First-principles data

At the DFT (r2SCAN) level, tetragonal Ru2MgSc3 in P4/mmm shows a mean imaginary relative permittivity ε″ due to interband transitions in the 800–2500 nm range of 27.5, a spectrally averaged (700–1350 nm) volume-normalised absorption of a small nanosphere in water of 7.3 μm² per μm³ and a spectrally averaged (400–700 nm) volume-normalised absorption of a small nanosphere in water of 16.6 μm² per μm³.

At the DFT (r2SCAN) level, monoclinic Ga3RuZr2 in Pm shows a logarithmic moment ω_log of the Eliashberg spectral function at the r2SCAN level of 10.6 meV, a defect-free London length λL of 103 nm, an intrinsic coherence length ξ0 from r²SCAN of 34 nm, a relative spread of the superconducting gap Δk across the Fermi surface in r2SCAN of 27 % and a λ⟨ω²⟩ (r2SCAN) of 174 meV².

At the rev-vdW-DF2 level, monoclinic ZrS3 in P2_1/m shows a ΔHf of -1.33 eV atom⁻¹. In the lab, it shows a formation enthalpy of -619.8 kJ/mol (powder, assessed value from Chemical Thermodynamics of Zirconium).

According to DFT (r2SCAN), Sr7SnSb2O2 in I4/mmm (no spin) has a calculated density of 4.77 g/cm^3 and an E_coh of 3.98 eV atom⁻¹.

According to DFT (r2SCAN), Sc4CoNi2 in R-3m has a cell volume per atom of 17.4 Å³ per atom.

At the Boltzmann equation in PET-MAD, on a structure that the potential relaxed and DFT didn't level, rhombohedral AlSiTe in R-3m (temperature: 300) shows a wave-like tunneling fraction of κL at room temperature from the Boltzmann transport equation with a machine learning potential of 0.00 %, a four-phonon scattering rate normalized to the total rate for heat-carrying phonons at room temperature (BTE with MLP force constants) of 8.0 %, a phonon mean-free-path at a normalised accumulated thermal conductivity of 0.5 at room temperature (Peierls–Boltzmann equation, ML interatomic potential) of 198.1 nm, an a-axis lattice thermal conductivity at room temperature (BTE, machine-learned potential) of 36.83 W/mK, a bb component of the lattice thermal conductivity tensor at room temperature (BTE with MLIP force constants) of 36.83 W/mK and a κL along c at room temperature (MLIP-BTE) of 2.82 W/mK.

According to DFT (r2SCAN), hexagonal AcSi3 in P6_3/mmc has a compression modulus of 75 GPa.

At the isotropic Eliashberg theory in r²SCAN level, orthorhombic Ti4BN3 in Cmcm (spin-orbit: if heavy) shows an isotropic Migdal–Eliashberg critical temperature of 8.3 K.

According to r²SCAN+rVV10, hexagonal LiBC in P6_3/mmc has a ΔHf of -0.45 eV atom⁻¹.

According to GW (G0W0 from r²SCAN), hexagonal MoTe2 in P6_3/mmc (start: r²SCAN) has a computed band gap of 0.80 eV. Experiment gives it a band gap of 0.83 eV (2H hexagonal).

At the derived from AMSET without the carriers' screening of phonons (r²SCAN's bands fitted to HSE06's, with spin-orbit coupling), and from the phonons' Boltzmann equation (r²SCAN+U) level, Mg2Mo3O8 in P63mc shows a figure of merit zT at 900 K and optimal electron doping, with κl scaled from its 300 K value of 0.0189.

According to r²SCAN+U, Zn2Mo3O8 in P63mc has a computed minimum direct band gap of 2.40 eV. Experiment gives it a smallest direct gap of 1.9 eV (single crystal, photoelectrochemical photocurrent spectrum).

At the r²SCAN+rVV10 level, triclinic LaB2O4Cl in P-1 shows a modulus of rigidity of 39 GPa and a modulus of elasticity of 101 GPa.

At the r²SCAN+D4 level, orthorhombic SiSe in Cmc2_1 (remark: without LO-TO splitting) shows a highest-frequency Γ mode without LO–TO splitting of 526 1/cm.

According to DFT (r2SCAN), MgCdSe2 in P-4m2 has a modulus of rigidity of 16 GPa and a modulus of elasticity of 44 GPa.

At the DFT (r2SCAN) level, the (11-3) face of monoclinic FeMnY2O6 in P2_1/c shows a surface formation energy of 1.26 J/m^2.